Calculated properties

According to DFT (PBE), ScTi₂B₂O [Cmmm, no. 65] has a shear elastic modulus of 161.3 GPa and a Young's modulus of 380 GPa. According to DFT (PBE), MoAlB MAB phase [Cmcm] has a shear elastic modulus of 140.9 GPa and a Young's modulus of 346 GPa. As measured, it has a shear modulus of 151.2 GPa (layered orthorhombic MoAlB, ceramic, 300 K, resonant ultrasound spectroscopy) and a Young's modulus of 372.9 GPa (layered orthorhombic MoAlB, ceramic, 300 K, resonant ultrasound spectroscopy). At the DFT (r2SCAN) level, CoO(OH) [R3m, no. 160] (spin-restricted) shows a shear elastic modulus of 66 GPa and a Young's modulus of 173 GPa. At the DFT (r2SCAN) level, the Gd-Ir-Tl compound Gd₂IrTl₂ [Pn-3m, no. 224] shows a shear elastic modulus of 19 GPa and a Young's modulus of 51 GPa. At the r2SCAN+rVV10 level, CsPb2FeO6 [C2/m] shows a shear elastic modulus of 21 GPa and a Young's modulus of 55 GPa. At the DFT (r2SCAN) level, C15 TaCo₂ shows a shear elastic modulus of 101.1 GPa and a Young's modulus of 264 GPa. According to DFT (r2SCAN), W₃Re₄B₃ (tungsten rhenium boride) [P6₃mc, no. 186] has a shear elastic modulus of 160 GPa and a Young's modulus of 419 GPa. At the DFT (r2SCAN) level, orthorhombic TiNiSi shows a shear elastic modulus of 114.8 GPa and a Young's modulus of 286 GPa.